cubic SrTiO3, -1.6% (001) biaxial strain
functional: PBE0
calculated band gap: 4.09 eV
experiment: unstrained SrTiO3 (Pm-3m): band gap = 3.2 eV (298 K)

CuSnO2 (P4mm), +3% [100] uniaxial strain
functional: DFT-PBE
calculated band gap: 0.00 eV

Sr3HfTi2O9 (P4/mmm), -1.6% (110) biaxial strain
functional: DFT-HSE06
calculated band gap: 3.30 eV

In2GeSiO7 (Cm), -0.75% (100) biaxial strain
functional: HSE06@PBE
calculated band gap: 4.01 eV

W3MoS4Se4 (P3m1), +2.4% [1-100] uniaxial strain
functional: HSE06@PBE
calculated band gap: 1.08 eV

ZrPbS (P4/nmm), -4.5% biaxial strain in the (001) plane, other dimensions held
functional: DFT-PBEsol
calculated band gap: 0.00 eV

β-InGaO3, at 5 GPa
functional: DFT-PBE
calculated band gap: 1.66 eV
experiment: InGaO3 (β-Ga2O3 type, C2/m) at ambient pressure: band gap = 3.3 eV (approximate)

Ba2TiRuO6 (P4/mmm)
functional: r²SCAN+rVV10
calculated band gap: 0.00 eV

K2BrI (P4/mmm), +6.75% shear deformation between [100] and [001]
functional: GW (G0W0@PBE)
calculated band gap: 5.06 eV

cubic Li3Sb
functional: DFT (LDA)
calculated band gap: 0.77 eV
experiment: band gap = 1.25 eV (β)

2H-AlN, +0.75% [11-20] uniaxial strain
functional: GW (G0W0@PBE)
calculated band gap: 5.73 eV
experiment: unstrained AlN (2H, P63mc): band gap = 6.2 eV (300 K)

HfSe2, two-dimensional (2D) nanosheet, strained -0.5% along both in-plane axes
functional: BLYP
calculated band gap: 1.00 eV

MgZn3O4 (P3m1)
functional: PBEsol0
calculated band gap: 3.54 eV
experiment: Mg0.25Zn0.75O (alloy, wurtzite, P63mc): band gap = 3.8 eV (film, 300 K, optical absorption)

AlB7Sb8 (Pmm2)
functional: optB88-vdW
calculated band gap: 0.26 eV

PdAuSn2 (P-3m1), +2% [0001] uniaxial strain
functional: DFT-PBE
calculated band gap: 0.00 eV

NaHF2 (R-3m), -3.6% [0001] uniaxial strain
functional: HSE06@PBE
calculated band gap: 8.98 eV

SnGe2N4 (P21/m), -0.5% biaxial strain in the (100) plane
functional: PBE0@PBE
calculated band gap: 3.28 eV

Ni2In2SnSb (P-4m2)
functional: RPBE
calculated band gap: 0.00 eV

RbAu2Br3 (Cmcm), lattice fixed to that of CsAu2Br3
functional: HSE06@PBE
calculated band gap: 2.37 eV

TlGaOSe (Pmm2)
functional: DFT-PBEsol
calculated band gap: 0.00 eV

Al8As7Sb (Pm), -2.4% [010] uniaxial strain
functional: HSEsol
calculated band gap: 1.64 eV

Au2AgSn (P-6m2)
functional: DFT (LDA)
calculated band gap: 0.00 eV

WMo2 (I4/mmm)
functional: PW91
calculated band gap: 0.00 eV

rock-salt RbI, at 0.5 GPa
functional: MS2
calculated band gap: 4.63 eV
experiment: RbI (rocksalt, Fm-3m) at ambient pressure: band gap = 6.1 eV

BiSbSeTe2, two-dimensional (2D) nanosheet
functional: DFT (LDA)
calculated band gap: 0.72 eV

TiMo (Cmmm), -0.8% uniaxial strain along [010]
functional: DFT-PBE
calculated band gap: 0.00 eV

ScAlN2 (C2/m), +1.6% (010) biaxial strain, out-of-plane dimension fixed
functional: B3LYP
calculated band gap: 2.41 eV

Pb3F5I (Cmc21), at 4.5 GPa
functional: DFT-HSE06
calculated band gap: 4.11 eV

beta-Si3N4, +3% shear deformation between [1-100] and [11-20]
functional: HSE06@PBE
calculated band gap: 5.71 eV
experiment: unstrained Si3N4 (amorphous): band gap = 5.0 eV (stoichiometric)

Li7TaAs4 (C2/c)
functional: rSCAN
calculated band gap: 1.86 eV

Mg2Cd2S3Se (Cmmm), +2% (010) biaxial strain, out-of-plane dimension fixed
functional: HSE03
calculated band gap: 0.74 eV

Ti3Ir (Pm-3n), lattice fixed to that of Ti3Hg
functional: DFT-PBE
calculated band gap: 0.00 eV
experiment: unstrained Ti3Ir (Pm-3n): band gap = 0 eV (a metal, no gap)